At the GW (G0W0@PBE) level, rhombohedral Li7TaO6 [R3] (uniaxial ε_[0001] = +2.4%, ε_⊥ = 0) shows a calculated smallest valence-to-conduction band gap at the same k-point of 6.896 eV.

According to DD-r2SCANH, tetragonal ZnAl2Se4 [I-42m] has a calculated smallest valence-to-conduction band gap at the same k-point of 3.552 eV. When ZnAl2Se4 (I-4) is measured, the band gap is 3.52 eV (13 K, optical energy gap).

According to GW (G0W0@HSE06), cubic NaK3TiS4 [P-43m] has a calculated smallest valence-to-conduction band gap at the same k-point of 3.997 eV.

At the DFT (PBEsol) level, chalcopyrite MgSiP2 [I-42d] (-2% axial strain in the [110] direction) shows a calculated smallest valence-to-conduction band gap at the same k-point of 1.232 eV. As measured, unstrained MgSiP2 (chalcopyrite, I-42d) has a band gap of 2.34 eV (UV-vis-NIR transmittance).

According to r2SCAN0, K2BaMo2O8 [R-3m] has a calculated smallest valence-to-conduction band gap at the same k-point of 7.204 eV.

At the evGW0@r2SCAN level, alpha-V2O5 [Pmmn] (+4.5% uniaxial strain along [010]) shows a calculated smallest valence-to-conduction band gap at the same k-point of 4.266 eV. In experiments on unstrained V2O5 (Pmmn), the smallest direct gap is 2.3 eV (powder, diffuse reflectance).

According to HSE06+D3, BiHBr2 [P63/mmc] (on the lattice of YHBr2) has a calculated smallest valence-to-conduction band gap at the same k-point of 1.433 eV.

According to HSE06 hybrid DFT, Ca3PBr3 [Pm-3m] (-1.5% uniaxial strain along [001], other dimensions held) has a calculated smallest valence-to-conduction band gap at the same k-point of 2.455 eV.